| Compound | Symmetry | Case | Method | Remark | Result | lab value |
|---|---|---|---|---|---|---|
| TlGaCr2O8 | No. 12 | - | r²SCAN | - | mass per unit volume 4.61 g/cc; E_compound − E_competing phases -29 meV atom⁻¹; E_coh 4.67 eV per atom | - |
| NiOsSe4 | P21/c | - | r²SCAN | - | mass per unit volume 8.65 g/cc; E_compound − E_competing phases 8 meV atom⁻¹; E_coh 4.10 eV per atom; D(E_F) 0.05 per eV per atom | - |
| Rb2NbSCl5 | No. 8 | - | r2SCANh | - | calculated lowest direct bandgap 3.01 eV; mass per unit volume 3.10 g/cc; E_compound − E_competing phases 13 meV atom⁻¹ | - |
| CsPS3 | No. 146 | - | HSE | - | calculated band gap E_g 3.7 eV | - |
| lacunar spinel GaMo4S8 | No. 216 | - | GGA-PBEsol | - | V/N 17 Å³/atom | volume = 17.77 Å³/atom (diffraction) |
| Rb4BaU3O12 | No. 166 | - | r2SCAN+rVV10 | - | B_0 91 GPa | - |
| Fe2SiO4F | No. 12 | - | r2SCAN+U | - | largest site-resolved magnetic moment 3.81 μB; magnetization 0.00 T; energy by which FM order is favored over the best competing order -19 meV per magnetic atom | - |
| ThMn2B6 | No. 71 | - | r²SCAN | - | B_0 215 GPa | - |
| HgMnO3 | R-3c | - | GGA-PBE | - | largest site-resolved magnetic moment 2.36 μB; magnetization 0.00 T; energy by which FM order is favored over the best competing order -32 meV per magnetic atom | - |
| V2Cr4GeSe | No. 47 | no spin | GGA-PBE | - | V/N 12 Å³/atom | - |
| BiBeO2Cl | No. 20 | - | r2SCAN+rVV10 | - | mass per unit volume 6.81 g/cc; E_compound − E_competing phases 207 meV atom⁻¹; E_coh 4.59 eV per atom | - |
| Hf3Co2RhSn3 | No. 189 | - | r²SCAN | - | B_0 150 GPa | - |
| Hf7O11N2 | No. 12 | - | GGA-PBE | - | mass per unit volume 8.49 g/cc; E_compound − E_competing phases 62 meV atom⁻¹; E_coh 7.58 eV per atom | - |
| V2CH | No. 156 | - | r²SCAN | - | V/N 9 Å³/atom | - |
| LiGdO2 | No. 14 | - | r²SCAN | - | mass per unit volume 7.10 g/cc; E_compound − E_competing phases -3 meV atom⁻¹; E_coh 5.89 eV per atom | - |
| chromous orthosilicate | No. 70 | - | GGA-PBE | - | largest site-resolved magnetic moment 2.63 μB; magnetization 0.00 T; energy by which FM order is favored over the best competing order -308 meV per magnetic atom | - |
| Cs2CuMnF6 | No. 139 | - | r2SCAN+rVV10 | - | mass per unit volume 5.23 g/cc; E_compound − E_competing phases 32 meV atom⁻¹; E_coh 4.17 eV per atom | - |
| K2MnO3 | Cmcm | - | r2SCAN+rVV10 | - | largest site-resolved magnetic moment 2.43 μB; magnetization 0.00 T; energy by which FM order is favored over the best competing order -145.8 meV per magnetic atom | - |
| LiTaOF4 | No. 15 | - | r2SCAN+rVV10 | - | mass per unit volume 5.21 g/cc; E_compound − E_competing phases 11 meV atom⁻¹; E_coh 5.73 eV per atom | - |
| YAuZn | No. 44 | - | r²SCAN | - | mass per unit volume 9.47 g/cc; E_compound − E_competing phases 21 meV atom⁻¹; E_coh 3.73 eV per atom; D(E_F) 0.70 per eV per atom | - |
| Ba2CoO3 | No. 2 | - | r2SCAN+U | - | largest site-resolved magnetic moment 2.40 μB; magnetization 0.00 T; energy by which FM order is favored over the best competing order -15 meV per magnetic atom | - |
| Cs4AgCl5 | Amm2 | - | HSE | - | calculated lowest direct bandgap 4.58 eV | - |
| Sc6Be16Ge7 | Fm-3m | - | r²SCAN | - | mass per unit volume 4.15 g/cc; E_compound − E_competing phases 363 meV atom⁻¹; E_coh 3.92 eV per atom; D(E_F) 0.32 per eV per atom | - |
| Sr2Mn3O8 | No. 12 | - | r2SCAN+U | the magnetic order is undecided | largest site-resolved magnetic moment 2.66 μB; magnetization 0.64 T; energy by which FM order is favored over the best competing order 0.0 meV per magnetic atom | - |
| Y2ScGe2 | No. 127 | - | r²SCAN | - | formation energy from the elements -0.9 eV per atom | - |
| scandium oxide fluoride | No. 57 | - | HSE | - | magnetic moment per atom 0.0 Bohr magnetons per atom | - |
| K2NiF4-type Sr2CoO4 | - | - | r2SCAN+rVV10 | - | V/N 13 Å³/atom | - |
| Bi3O2NBr2 | No. 44 | - | r2SCAN+rVV10 | - | formation energy from the elements -0.6 eV per atom | - |
| Na3Y3Po2Se4 | No. 160 | - | r2SCAN+rVV10 | - | formation energy from the elements -1.7 eV per atom | - |
| molybdenum(III) chloride | No. 2 | - | r2SCAN+rVV10 | - | largest site-resolved magnetic moment 1.62 μB; magnetization 0.00 T; energy by which FM order is favored over the best competing order -254.9 meV per magnetic atom | - |
| Be4ReN5 | No. 4 | - | r²SCAN | - | V/N 9 Å³/atom | - |
| Bi2CuO4Br | No. 127 | - | r2SCAN+rVV10 | - | V/N 16 Å³/atom | - |